{"formula": "alpha-SnO", "sg": "P4/nmm, tetragonal", "case": "(001) biaxial strain, ε = +0.5%", "xc": "PBE+D3(BJ)", "lowest zone-center optical phonon frequency (negative if imaginary) [cm^-1]": 110.2}
{"formula": "ordered AlSe₀.₅S₀.₅", "case": "2D slab", "xc": "DFT (PBEsol)", "heat of formation [eV/atom]": -0.70}
{"formula": "trigonal Te", "observed": "band gap = 0.33 eV (298 K)", "xc": "HSE06@PBE", "calculated E_g [eV]": 0.54}
{"formula": "NiPt3Al6", "sg": "P3m1", "xc": "PET-OMat-S (machine-learned potential)", "VRH shear modulus G [GPa]": 74.04, "Hill Young's modulus E_H [GPa]": 189.8, "elastic tensor component C11 [GPa]": 231.3, "elastic tensor component C12 [GPa]": 101.0, "elastic tensor component C13 [GPa]": 91.25, "elastic tensor component C33 [GPa]": 278.2}
{"formula": "CeSnO₄", "sg": "C2/c, monoclinic", "xc": "DFT (PBEsol)", "atomic volume [Å³/atom]": 12.9}
{"formula": "Cd₄ZnHgTe₆", "sg": "Pm, monoclinic", "case": "+2.25% strain along [010], no Poisson relaxation", "xc": "PET-OMat-S (machine-learned potential)", "elastic strain energy [meV atom⁻¹]": 3.136, "uniaxial stress σ (positive in tension) [GPa]": 1.238}
{"formula": "Ba2BiNbO6", "sg": "P4/mmm", "case": "on the lattice of Pb2BiNbO6", "xc": "DFT (PBEsol)", "⟨d_NN⟩ [angstrom]": 2.219, "average of the 12 shortest interatomic distances from the Ba site [angstrom]": 2.981}
{"formula": "Tl2O", "case": "sheet, +3% biaxial strain in its plane", "xc": "DFT (PBE)", "elastic strain energy [meV atom⁻¹]": 7.581, "average in-plane stress (tensile positive) [N/m]": 1.010}
{"formula": "TiNbW₂Co₈", "sg": "P3m1, trigonal", "xc": "PET-OMat-S (machine-learned potential)", "bulk modulus B_0 [GPa]": 210}
{"formula": "VSi2", "sg": "Fddd", "observed": "VSi2 (P6422): volume = 12.82 Å³/atom (diffraction)", "xc": "PET-MAD-S 1.6 (machine-learned potential)", "atomic volume [Å³/atom]": 12.4}
{"formula": "Fe₃Co₄Ni₂Si₃", "sg": "P3̄m1, trigonal", "xc": "DFT (PBE)", "unit cell dimension a [angstrom]": 3.973, "length of lattice vector c [angstrom]": 9.789, "ρ [g/cm3]": 7.506, "⟨d_NN⟩ [angstrom]": 2.418}
{"formula": "Ag5SnPbO6", "sg": "P312", "case": "-2.25% uniaxial strain along [11-20]", "xc": "DFT (PBE)", "atomic volume [Å³/atom]": 15.2}